Calculated properties

HSE06 run on tetragonal silicon disulfide, Fe incorporated on the Si sublattice (FeSi), 1/8 substitution finished: theoretical largest spacing between adjacent energy levels near the Fermi level = 1.472 eV, theoretical energy gap between occupied and unoccupied states = 0.826 eV, net spin magnetisation per cell = 4 μ_B, maximum site-projected spin moment = 3.530 μ_B
LDA run on Mg1 N4 W1 Zn2 in I4̄2m, #121, Au incorporated on the Mg sublattice (AuMg), 1/5 substitution finished: theoretical largest spacing between adjacent energy levels near the Fermi level = 1.414 eV, theoretical energy gap between occupied and unoccupied states = 0.000 eV
DD-PBE0+SOC run on Hf3S4Se2 in P31m, neutral S interstitial, 27-atom cell finished: theoretical largest spacing between adjacent energy levels near the Fermi level = 1.510 eV, theoretical energy gap between occupied and unoccupied states = 1.510 eV
r2SCAN+rVV10 run on half-Heusler LiAlSi, neutral Si on the Al site (SiAl), cell size N_atoms = 48 finished: theoretical largest spacing between adjacent energy levels near the Fermi level = 0.284 eV, theoretical energy gap between occupied and unoccupied states = 0.000 eV
r2SCAN+D3(BJ) run on Cd4 Te5 Zn1 in Cm, #8, neutral Cd-site vacancy (VCd) (site 1 of 4), cell size N_atoms = 30 finished: theoretical largest spacing between adjacent energy levels near the Fermi level = 1.371 eV, theoretical energy gap between occupied and unoccupied states = 0.000 eV; vs experiment: Cd0.8Zn0.2Te (alloy, F-43m): optical gap 1.57 eV (300 K, transmission cut-on energy, optical transmission)
r2SCAN+D4 run on Al4 Ga4 N7 P1 in Cm, #8, neutral Al-site vacancy (VAl) (site 2 of 4), cell size N_atoms = 32 (remark: doubtful: a label or description may not fit the structure that was computed) finished: theoretical largest spacing between adjacent energy levels near the Fermi level = 0.525 eV, theoretical energy gap between occupied and unoccupied states = 0.000 eV
HISS run on orthorhombic magnesium silicon nitride in Pna2₁, #33, B incorporated on the Si sublattice (BSi), 1/8 substitution finished: theoretical largest spacing between adjacent energy levels near the Fermi level = 4.743 eV, theoretical energy gap between occupied and unoccupied states = 1.242 eV, net spin magnetisation per cell = 1 μ_B, maximum site-projected spin moment = 0.459 μ_B; vs experiment: undoped MgSiN2 (wurtzite-type superstructure, orthorhombic, Pna21): band gap 5.6 eV (powder, X-ray absorption and emission spectroscopy)
HISS run on sodium calcium pyrophosphate (Na₂CaP₂O₇) in P1̄, #2, neutral P-site vacancy (VP) (site 1 of 2), cell size N_atoms = 48 (remark: doubtful) finished: theoretical largest spacing between adjacent energy levels near the Fermi level = 3.425 eV
optB86b-vdW+U run on Ba3 Cu2 Mg2 Sb4 in P3̄m1, #164 finished: theoretical largest spacing between adjacent energy levels near the Fermi level = 0.285 eV, theoretical energy gap between occupied and unoccupied states = 0.285 eV
TASK run on 3R-indium monoselenide finished: theoretical largest spacing between adjacent energy levels near the Fermi level = 1.484 eV, theoretical energy gap between occupied and unoccupied states = 1.484 eV; vs experiment: band gap 1.32 eV (rhombohedral, indirect)
HSE06 run on Na2CoF2Cl2 in C2/m (remark: doubtful) finished: theoretical largest spacing between adjacent energy levels near the Fermi level = 4.630 eV
GW (G0W0 from r2SCAN) run on Ba3 Ca1 Ge2 O8 in P3̄m1, #164, H incorporated on the O sublattice (HO) (2-fold site), 1/16 substitution finished: theoretical largest spacing between adjacent energy levels near the Fermi level = 3.390 eV, theoretical energy gap between occupied and unoccupied states = 2.432 eV
HSE06 run on lonsdaleite silicon finished: theoretical largest spacing between adjacent energy levels near the Fermi level = 1.036 eV, theoretical energy gap between occupied and unoccupied states = 1.036 eV; vs experiment: band gap 1.2 eV (4-layer polytype, optical transmission)
HSE06 run on Cl6 Hg1 K2 Mn1 in P1̄, #2 (remark: not the ground state) finished: theoretical largest spacing between adjacent energy levels near the Fermi level = 2.514 eV, theoretical energy gap between occupied and unoccupied states = 2.514 eV, maximum site-projected spin moment = 4.584 μ_B
LAK run on Al2 Be1 N4 Si1 in I4̄2m, #121, Sn incorporated on the Al sublattice (SnAl), 1/16 substitution finished: theoretical largest spacing between adjacent energy levels near the Fermi level = 4.425 eV, theoretical energy gap between occupied and unoccupied states = 0.000 eV
vdW-DF run on Zn4Se3Te in Amm2 finished: theoretical largest spacing between adjacent energy levels near the Fermi level = 1.022 eV, theoretical energy gap between occupied and unoccupied states = 1.022 eV
HSE12s run on Cd1 Hg1 Se3 Zn1 in P3m1, #156, Cu incorporated on the Zn sublattice (CuZn) (site 1 of 2), 1/6 substitution (remark: doubtful: a hybrid seldom loses a moment, so this one has probably kept a false state from its start) finished: theoretical largest spacing between adjacent energy levels near the Fermi level = 0.940 eV, theoretical energy gap between occupied and unoccupied states = 0.000 eV, net spin magnetisation per cell = 0.015 μ_B, maximum site-projected spin moment = 0.044 μ_B
r2SCAN+rVV10 run on molybdenum dinitride (MoN₂) in P6̄m2, #187, Cr incorporated on the Mo sublattice (CrMo), 1/12 substitution finished: theoretical largest spacing between adjacent energy levels near the Fermi level = 0.912 eV, theoretical energy gap between occupied and unoccupied states = 0.912 eV
r2SCAN+rVV10 run on Cr1 O4 Sc1 Zn1 in Imma, #74 finished: theoretical largest spacing between adjacent energy levels near the Fermi level = 2.594 eV, theoretical energy gap between occupied and unoccupied states = 2.594 eV
HSE06 run on B2 O6 Sn1 Ti1 in R3̄, #148, neutral O self-interstitial (Oᵢ), cell size N_atoms = 40 finished: theoretical largest spacing between adjacent energy levels near the Fermi level = 2.947 eV, theoretical energy gap between occupied and unoccupied states = 2.947 eV
HSE06 run on Cd1 Mg3 O6 Zn2 in Pmm2, #25, Hg incorporated on the Zn sublattice (HgZn) (site 1 of 2), 1/8 substitution finished: theoretical largest spacing between adjacent energy levels near the Fermi level = 2.388 eV, theoretical energy gap between occupied and unoccupied states = 2.388 eV
PBEsol run on germanium disulfide (GeS₂) in I4̄2d, #122, Pd incorporated on the Ge sublattice (PdGe), 1/10 substitution finished: theoretical largest spacing between adjacent energy levels near the Fermi level = 0.881 eV, theoretical energy gap between occupied and unoccupied states = 0.084 eV; vs experiment: undoped GeS2 (phase not stated): band gap 3.4 eV
LDA run on PbSnO3 in C2/c finished: theoretical largest spacing between adjacent energy levels near the Fermi level = 1.567 eV, theoretical energy gap between occupied and unoccupied states = 1.567 eV; vs experiment: PbSnO3 (Fd-3m): band gap 2.8 eV (powder, UV-vis diffuse reflectance)
LDA run on Ge2 N2 O1 in Cmc2₁, #36, Re incorporated on the Ge sublattice (ReGe), 25% Re-doped (remark: doubtful: the moment doesn't fit the electron count, so bands are partly filled on this k-mesh) finished: theoretical largest spacing between adjacent energy levels near the Fermi level = 1.728 eV, theoretical energy gap between occupied and unoccupied states = 0.000 eV